compound  symmetry  theory  result  experimental value
monoclinic FeGe(20-1)  -  r²SCAN  γ_surf 1.2 J/m^2  -
O'3-NaMnO2  -  r²SCAN  cell volume per atom 11 Å^3/atom  volume = 10.70 Å³/atom (diffraction)
Mn3Ge2  R-3m, no. 166  r²SCAN  net spin moment 0.0 μ_B/atom  -
TiRu5Si4  P4/mmm  r²SCAN  ρ_calc 8.66 g/cc; cohesive energy per atom 6.18 eV atom⁻¹; N(EF) 0.241 per eV per atom  -